First-principles data

Ti2TaNb3N6 [Cm], +1.2% biaxial strain in the (100) plane | PBE | volume 10.6 Å³ per atom
B3 calcium telluride | PBEsol | volume 43.0 Å³ per atom; vs lab value: CaTe (Fm-3m): volume 31.93 Å³/atom (diffraction)
Ni3Cu3Sn2 [R3m], at 5 GPa | PET-OMat-S (machine-learned potential) | volume 13.2 Å³ per atom
Li3Pb [Fm-3m] | PET-OMAD-S (machine-learned potential) | volume 18.1 Å³ per atom; vs lab value: volume 18.69 Å³/atom (diffraction)
ordered Mg0.75Zn0.25O [Pm-3m] | r2SCAN | volume 9.4 Å³ per atom
ordered W0.5Mo0.5N [P3m1], -0.75% biaxial strain in the (0001) plane | LDA | volume 9.7 Å³ per atom
ordered Ge1.5Sn1.5N4 [P-6], -1.2% biaxial strain in the (0001) plane | PBE | volume 14.4 Å³ per atom
MgZn4O5 [I-4m2], at 5 GPa | PBEsol | volume 11.5 Å³ per atom
NbP (niobium phosphide) [Pnma] | PBEsol | volume 15.8 Å³ per atom
ordered Hf0.25Zr0.5Ti0.25O2 [P-4m2] | PBE | volume 11.1 Å³ per atom
W3Mn3Pt2 [P-6m2] | PBE | volume 14.1 Å³ per atom
ordered In0.2Al0.8 [I4/mmm] | MACE-MPA-0 (machine-learned potential) | volume 18.4 Å³ per atom
Ga3Al2Sb3Bi2 [R3m], +1% biaxial strain in the (0001) plane | PET-OMat-S (machine-learned potential) | volume 32.0 Å³ per atom
TiO2(B) [C2/m] | MACE-MPA-0 (machine-learned potential) | volume 12.3 Å³ per atom; vs lab value: TiO2 (P42/mnm): volume 10.41 Å³/atom (diffraction)
simple cubic silicon | LDA | volume 15.6 Å³ per atom; vs lab value: Si (Fd-3m): volume 20.02 Å³/atom (diffraction)
MnBi2Te4 [R-3m] | rev-vdW-DF2 | volume 31.5 Å³ per atom; vs lab value: volume 31.69 Å³/atom (diffraction)
Mg3InAlO6 [R3m] | SevenNet-0 (machine-learned potential) | volume 12.3 Å³ per atom
ordered PtIn1.5Al0.5 [Cmmm], -1.5% biaxial strain in the (001) plane | PBEsol | volume 20.2 Å³ per atom
ordered Na0.5Li0.5ScS2 [P4/mmm] | rev-vdW-DF2 | volume 18.2 Å³ per atom
FeMnPdNi [Pmmm], -1% uniaxial strain along [010] | PBE | volume 13.1 Å³ per atom
rock-salt yttrium mononitride [Fm-3m] | PET-OMAD-S (machine-learned potential) | volume 14.3 Å³ per atom; vs lab value: volume 14.50 Å³/atom (diffraction)
ordered PtSSe0.5Te0.5 [Cm], -1% uniaxial strain along [010] | PBE+D3(BJ) | volume 19.7 Å³ per atom
Al4NAs3 [R3m] | PBE | volume 20.1 Å³ per atom
ordered K0.5Li0.5Te [P63/mmc], at 1.5 GPa | PBE+D3(BJ) | volume 31.2 Å³ per atom